DFT results

Th5SiS4 (Immm); r²SCAN; magnetic moment 0.0 Bohr magnetons per atom
Ti2V4O9 (titanium vanadium oxide) (P-3c1); r²SCAN+U; bulk modulus 209 GPa
Zr5Sn2C3 (R-3m), (0001) surface; r²SCAN; surface formation energy 1.9 J/m2
(10-10) caesium hexafluorobromate surface (R-3); r²SCAN+rVV10; surface formation energy 0.2 J/m2
LuTiTaO6 (lutetium titanium tantalum oxide) (P21/c); HSE06; enthalpy of formation -3.3 eV atom⁻¹
Y2GaSe (yttrium gallium selenide) (Cmcm), temperature: 300, grain: 20, mass of: Se, mass: 200.6; Boltzmann equation in the hybrid HSE06, with Se's mass set to 200.6; average phonon linewidth-to-frequency ratio at 300 K from the HSE06 Boltzmann transport equation with the mass of one element altered 0.64 %; wave-like tunneling fraction of κ_L at 300 K from the HSE06 Boltzmann transport equation with one element's atomic mass altered 1.88 %; four-phonon scattering fraction for heat-carrying phonons at 300 K (BTE, HSE06, one element's mass changed) 13.0 %; phonon mean free path at 50% cumulative lattice thermal conductivity at 300 K (BTE, HSE06, one element's mass changed) 27.8 nm
stannite CuZn2InS4 (I-42m); r²SCAN+rVV10; enthalpy of formation -0.8 eV atom⁻¹
calcium metasilicate (C2/c), temperature: 300; Boltzmann equation in the hybrid HSE06; average lattice thermal conductivity at 300 K from the Boltzmann transport equation (HSE06) 4.01 W m⁻¹ K⁻¹; HSE06-BTE phonon thermal conductivity at 300 K, minimised over all directions 2.79 W m⁻¹ K⁻¹; ratio of maximum to minimum directional lattice thermal conductivity at 300 K from the Boltzmann transport equation with HSE06 2.18; HSE06-BTE average phonon linewidth normalized by frequency at 300 K 2.54 %; coherence (tunnelling) conductivity normalised to total κ_L at 300 K (HSE06 + BTE) 16.30 %; vs lab value: CaSiO3 (wollastonite, P-1): thermal conductivity 4.03 W/(m K) (polycrystal, 298 K, average over crystal orientations)
La2ZrO5 (Pnma); r²SCAN; magnetic moment 0.0 Bohr magnetons per atom
CuCd2GaTe4 (copper cadmium gallium telluride) (I-42m), gap: own, wavelength: 589, thickness: 500; r²SCAN; calculated energy of the absorption threshold above the fundamental gap 0.03 eV; calculated Kane energy parameter of the lowest vertical band-to-band transition 9.00 eV; RI at 589 nm 3.48; optical birefringence at 589 nm 0.114
Zn2InSbO6 (R3); r²SCAN; volumetric mass density 6.79 g/cm3; energy above the convex hull of competing phases 13 meV/atom; cohesive energy 4.17 eV atom⁻¹
Li2CuSb (lithium copper antimonide) (F-43m), temperature: 300; HSE06; lattice part of the thermal conductivity parallel to c at 300 K (Boltzmann transport theory, HSE06 hybrid DFT) 3.56 W m⁻¹ K⁻¹
Rb2Mg2Si2O7 (P-31m); r²SCAN; bulk modulus 120 GPa
Nb6InSb (niobium indium antimonide) (Pm-3); r²SCAN; volumetric mass density 8.87 g/cm3; energy above the convex hull of competing phases 21 meV/atom; cohesive energy 5.65 eV atom⁻¹; DOS at the Fermi level 1.23 per eV per atom
Fe15GaGe4 (iron gallium germanide) (P4/mmm); r²SCAN; magnetic moment 1.9 Bohr magnetons per atom
MnTeO4 (P2/c); r²SCAN+U; atomic volume 12 Å^3/atom
Ca2BiO2(AsO4) (Cmc21); HSE06; calculated E_gap 4.5 eV
Cd2ZnSe3 (cadmium zinc selenide) (Imm2); HSE06; κ_L along a at 300 K (HSE06, BTE) 6.84 W m⁻¹ K⁻¹; HSE06 phonon thermal conductivity in the b direction at 300 K from Boltzmann transport theory 6.39 W m⁻¹ K⁻¹; lattice part of the thermal conductivity parallel to c at 300 K (Boltzmann transport theory, HSE06 hybrid DFT) 6.58 W m⁻¹ K⁻¹; phonon mean free path at 50% cumulative lattice thermal conductivity at 300 K (BTE, HSE06) 165.9 nm; average isotopically pure lattice thermal conductivity at 300 K (BTE, HSE06) 6.71 W m⁻¹ K⁻¹; four-phonon scattering rate normalized to the total rate for heat-carrying phonons at 300 K (BTE at the HSE06 level) 16.7 %; vs lab value: Cd2ZnSe3 (alloy, P63mc): thermal conductivity 2.449 W/(m K) (295 K, photopyroelectric diffusivity and effusivity)
TiP-type HfP (P63/mmc); r²SCAN; bulk modulus 153 GPa
TiMoTc2 (Fm-3m); r²SCAN; enthalpy of formation -0.4 eV atom⁻¹
Sn2Te3 (tin telluride) (R-3); rev-vdW-DF2; volumetric mass density 5.44 g/cm3; energy above the convex hull of competing phases 191 meV/atom
chalcopyrite ZGP; r²SCAN with independent particles and HSE06's gap, where absorption reaches 1 per μm (remark: by direct transitions alone, 0.56 eV above the indirect gap); photon energy at which the absorption coefficient reaches 1 μm⁻¹ 2.43 eV
(0001) intermetallic Ti3Co4Zn surface (R-3m); r²SCAN; surface formation energy 2.5 J/m2
indium titanate (Pnma); r²SCAN; atomic volume 12 Å^3/atom